DFT results

Calculations on monoclinic ordered Zr₀.₇₅Ti₀.₂₅Si [Pm] (-2% uniaxial deformation along [010]) with r2SCAN yield a density of states within about 0.2 eV of the Fermi level of 0.269 states/eV per atom, an energy relative to the unstrained cell of 4.510 meV/atom and a uniaxial stress, positive in tension of -4.173 GPa. With r²SCAN+D3(BJ), we obtain for GeSiC2 [R3m] (at 4.5 GPa) a theoretical band gap of 0.0 eV. Experiment gives Cr2O3 (R-3c) a volume of 9.64 Å³/atom (diffraction). With LDA, we obtain for rhombohedral chromia (Cr₂O₃) [R3̄c] a volume of 9 Å³ per atom. With GLLB-SC, we obtain for monoclinic ordered Sn₀.₂₅Ge₀.₇₅Se [Pm] a hole mass (harmonic mean over directions) of 0.383 m_e. With PBEsol, we obtain for Y2Mg3Ag5 [Amm2] a volume of 22 Å³ per atom. With revPBE, we obtain for orthorhombic RuNbO₄ [Cmmm] (in the VNbO₄ lattice) a magnetic moment of 0.2 μB per atom. With PBE, we obtain for trigonal SnGeSi₄ [P3m1] ([11̄00] axis strained by +1.5%, remaining dimensions unchanged) an energy relative to the unstrained cell of 2.246 meV/atom and a uniaxial stress, positive in tension of 2.035 GPa. With r2SCAN, we obtain for orthorhombic HfNb₃N₄ [Pmm2] a density of 9.815 g/cm³ and a mean distance to the nearest neighbour of 2.211 Å. With SevenNet-0 (machine-learned potential), we obtain for CaCuSi [P-62m] a formation energy of -0.3 eV per atom. Measurements on Ag (Fm-3m) find a volume of 16.87 Å³/atom (diffraction). With PBEsol, we obtain for Ag [Fm-3m] a volume of 17 Å³ per atom. With PET-OMat-S (machine-learned potential), we obtain for cubic K₂SnWO₆ [Fm3̄m] a volume of 13 Å³ per atom. With PBE, we obtain for orthorhombic ordered KTa₀.₅Nb₀.₅O₃ [Pmm2] (remark: doubtful: the cell's symmetry or starting geometry may have kept it from a lower structure) an electron effective mass of 0.42 electron masses. With PBE+U, we obtain for Er4Gd2Zn2Si7 [C2/m] a volume of 20 Å³ per atom. With PET-OMat-S (machine-learned potential), we obtain for T2-Ta₅B₂Si (remark: without LO-TO splitting) a highest zone-center phonon of 577 cm⁻¹. Calculations on tetragonal Mn₄FeNi₅ [P4/mmm] with PBE yield a formation energy of 0.0 eV per atom. Calculations on tetragonal PtNi₃CuAl₃ [P4mm] with PET-OMat-S (machine-learned potential) yield a bulk modulus of 166 GPa.